crystal, symmetry, case, theory, result, experimental value
Hf2ZrPtS8, C2/m, -, DFT (r2SCAN), calculated smallest direct gap 0.971 eV, -
Fr2RhF5, P4/mmm, -2% (001) biaxial strain, r2SCAN-L, calculated smallest direct gap 0.452 eV, -
kesterite Cu2ZnSnSe4, I-4, +1% biaxial strain in the (100) plane, B3LYP, calculated smallest direct gap 1.003 eV, unstrained Cu2ZnSnSe4 (I-4): band gap 1.0 eV (direct)
ZrSn2S2Se4, P3m1, +1.2% uniaxial strain along [0001], HSE06+D3(BJ), "calculated smallest direct gap 1.527 eV; energy relative to the unstrained cell 0.429 meV/atom; uniaxial stress, positive in tension 0.462 GPa", -
ordered Sc0.5In0.25Al0.25N, C2/m, -2.4% [100] uniaxial strain, hybrid DFT (HSE06), calculated smallest direct gap 3.109 eV, -
ordered Sc0.625Ga0.375N, Pmmm, same cell size and shape as Sc5In3N8, r2SCAN0, calculated smallest direct gap 2.864 eV, -
Ag2PbSnCl6, R3, -, DFT (r2SCAN), calculated smallest direct gap 3.316 eV, -
SrZnO2, R-3m, pressure: 6 GPa, WC, calculated smallest direct gap 3.129 eV, "SrZnO2 (Pnma): band gap 3.95 eV (nanostructure, optical absorption edge)"
LaInSe2, Pmn21, -, hybrid DFT (HSE06), calculated smallest direct gap 1.724 eV; hole mass (harmonic mean over directions) 0.283 m_e; shear modulus (Hill average) 30.57 GPa; Young's modulus (Hill average) 76.64 GPa; Poisson's ratio (Hill average) 0.253; longitudinal speed of sound in a polycrystal 3.816 km/s, -
ScGaZnO4, R3m, -, DSH, calculated smallest direct gap 5.590 eV, -
Cs2SnCl2Br2, I4/mmm, -, DFT-LDA, calculated smallest direct gap 1.428 eV, -
SrMgSeTe, R3m, -, DFT (PBEsol), calculated smallest direct gap 1.808 eV, -
ordered YSc0.5In0.5N2, P4mm, +2% (001) biaxial strain, hybrid DFT (HSE06), calculated smallest direct gap 1.494 eV, -
BiBr3, C2/m, -, hybrid DFT (HSE06), calculated smallest direct gap 3.453 eV, -
Mg3ZnS2Se2, R3m, -, hybrid DFT (HSE06), calculated smallest direct gap 3.172 eV, -
SrMgTi2N4, P4mm, -, HLE17, calculated smallest direct gap 1.074 eV, -